DFT results

formula	space group	system	theory	remark	result	experimental value
CdZnCl4	-	sheet	DFT-PBEsol	-	ionization potential 7.75 eV	-
SbGaAs2	Cm	-	MACE-MPA-0 (machine-learned potential)	-	E_form -0.10 eV per atom	-
Co3Cu3Sb2	P4mm	-	PET-OMat-S (machine-learned potential)	-	lowest optical-branch frequency at the BZ center (negative for an imaginary mode) 85.52 1/cm	-
MoSeS	P-6m2	-	GFN1-xTB (tight binding)	doubtful: it relaxed to a cell whose proportions differ from the given one's by over 8%	calculated VBM–CBM gap 0.66 eV	MoSeS (P3m1): band gap = 1.96 eV (film, 1 layer, 13 K, scanning tunnelling spectroscopy)
ZrWSi	Ima2	-	DFT (LDA)	-	E_form -0.46 eV per atom	-
Hf2NbSe6	Immm	-	DFT-r2SCAN	-	density of electronic states g(E) within roughly 0.2 eV on either side of the Fermi level 0.782 states/eV per atom	-
reidite (ZrSiO4)	I41/a	-	HSE06@PBE	-	calculated Eg^dir 6.422 eV	-
HfWS4	C2/m	-	optB88-vdW	-	density of electronic states g(E) within roughly 0.2 eV on either side of the Fermi level 0.507 states/eV per atom	-
ordered Sr0.5Ca0.5SnO3	P4/mmm	-	DFT-PBE	-	CBM effective mass 0.19 m0	-
HfWSe2Te2	P2/m	-	MACE-MPA-0 (machine-learned potential)	-	cell volume per atom 25.9 Å3/atom	-
wurtzite ZnO	-	-	DFT-r2SCAN	-	cell volume per atom 11.9 Å3/atom	volume = 11.90 Å³/atom (293 K, diffraction)
WRe7	Pmmm	-	PW91	-	density of electronic states g(E) within roughly 0.2 eV on either side of the Fermi level 0.838 states/eV per atom	-